Simulation summary

Mg2Ga3AlO8 (Cm), neutral Mg-on-Ga antisite (4-fold site), 28-atom cell | PBE | max. atomic spin moment ms: 0.087 Bohr magnetons
SnSi5Ge6 (Pm) | PET-MAD-S 1.6 (machine-learned potential) | Voigt–Reuss–Hill shear modulus: 42.20 GPa | Hill-averaged Young's modulus: 106.2 GPa
LiI, film, in (110) orientation,, roughly 10 angstroms thick | LDA | ionization potential: 5.85 eV
monoclinic SnGeI4 (P2/m, #10) | LDA (remark: doubtful: it includes the strain energy of another functional's geometry) | energy of mixing ΔE_mix (reference states: GeI2 and SnI2, both in space group R-3m): 7.158 meV/atom
2H-PbI2 (P-3m1, #164), 2D form, 1L | HSE06@PBE | electron affinity χ: 3.53 eV
orthorhombic ZrTiO4 (100) (Pmma, #51), 3.9 Å thick film | PBEsol | theoretical Eg (direct): 3.188 eV; vs experiment: bulk ZrTiO4 (alloy, Pbcn): band gap 3.65 eV (diffuse reflectance at room temperature)
orthorhombic Mo2C (010), 9.1 Å thick film | PBE | vacuum work function: 4.15 eV; vs experiment: Mo2C (phase not stated): work function 4.74 eV
orthorhombic RuMo3Si8 (Cmmm, #65) | PET-OMAD-S (machine-learned potential) | atomic volume: 14.9 Å^3/atom
orthorhombic Sn3GeO8 (Cmmm, #65), neutral Vac(O) center (site 2 of 3), 24-atom supercell, referenced to the pure elements | PBEsol | defect formation energy: 3.99 eV
double perovskite Ca2ZnWO6 | vdW-DF-C09 | formation energy per atom: -2.89 eV per atom
orthorhombic TaSiCSn (Pmm2, #25), neutral Si(C) center, 32-atom supercell, referenced to the pure elements | PBE | defect formation energy: -3.95 eV
rhombohedral InGaAsSb (R3m, #160), neutral As(In) center, 28-atom supercell, referenced to the pure elements | PBE | defect formation energy: 1.49 eV
trigonal BaSr2Ti3O9 (P3m1, #156) | PBEsol | atomic volume: 12.2 Å^3/atom
tetragonal HfTi2N3 (I4/mmm, #139), Nb(Hf) center, 1 out of 5 | PBEsol | a: 3.054 angstrom | c-axis length: 12.92 angstrom | ⟨d⟩ from the doped site to its 6 NNs: 2.171 angstrom | relative variation of the volume per atom: -0.744 %
HfTaNb2N4 (P3m1) | r²SCAN | N(E) within ~0.4 eV of EF: 0.228 states/eV per atom
orthorhombic ZrGeO4 (100) (Cmmm, #65), 6.5 Å thick film | HSE06@PBE | electron affinity χ: 5.83 eV
orthorhombic GaAlPSb (I2_12_12_1, #24), Sn(Ga) center, 1 out of 8 | PBE (remark: doubtful) | substitution energy E_sub: 1.01 eV
C15 ZrNi2, Sc(Zr) center, with 12.5% scandium | PBEsol | N(E) within ~0.4 eV of EF: 0.957 states/eV per atom
WMo2S4Se2 (P3m1), neutral Mo-on-Se antisite (next to 3 Mo), 36-atom cell | rev-vdW-DF2 | average outward displacement of the defect's nearest neighbors: -0.062 angstrom | maximum host-atom displacement: 0.078 angstrom
In3Al3P3Sb2As (Pmm2) | PBE | estimated Vickers hardness (empirical correlation): 4.553 GPa | vL (polycrystal): 4.697 km/s | transverse wave speed cT in a polycrystalline solid: 2.638 km/s | θD from elastic constants: 292.3 K
A15 Cr3Pt (Pm-3n), neutral Pt vacancy, 32-atom cell | AM05 (remark: doubtful) | net spin magnetisation per cell: 0.069 Bohr magnetons
Ru3Ir (Pm-3m) | PBE | atomic volume: 14.0 Å^3/atom
In2TeSe (P3m1), sheet, 1 layer | PBEsol+D3 (remark: doubtful: it includes the strain energy of another functional's geometry) | formation energy per atom: -0.29 eV per atom
MoSe2, 2D form | HSE06 | theoretical maximum gap around the Fermi energy: 1.872 eV | theoretical gap between the highest occupied and lowest unoccupied levels: 1.872 eV
monoclinic Ti2SiGe (010) (C2/m, #12), 9.1 Å thick film | r²SCAN+rVV10 | vacuum work function: 4.22 eV
Mg2HfZrTi2O10 (Cm) | r²SCAN | formation energy per atom: -3.45 eV per atom
GeCSi6 (R3), Sb substituting for Ge, 1 in 4 | PBE (remark: doubtful) | N(E) within ~0.4 eV of EF: 0.207 states/eV per atom
hexagonal NaPt3B (P6/mmm, #191), Ga(Pt) center, 1 out of 18 | r²SCAN | a: 5.534 angstrom | c-axis length: 5.538 angstrom | ⟨d⟩ from the doped site to its 2 NNs: 2.406 angstrom | relative variation of the volume per atom: 0.225 %
fcc In (110), 10.1 Å thick film | PBE | surface energy: 0.36 J/m^2; vs experiment: In (phase not stated): mean surface energy 0.674 J/m² (high temperature, printed temperature unit doubtful)
tetragonal NaLiGaH2 (I4mm, #107) | PET-OMat-S (machine-learned potential) | atomic volume: 13.0 Å^3/atom
monoclinic SnSiO4 (010) (Pc, #7), 5.3 Å thick film | LAK (remark: doubtful: it includes the strain energy of another functional's geometry) | surface energy: 0.79 J/m^2
rhombohedral Cr2S3 (R-3, #148) | r²SCAN+rVV10 | max. atomic spin moment ms: 2.454 Bohr magnetons; vs experiment: ordered moment 1.72 μB (β, for Cr, 4.2 K, Cr I site)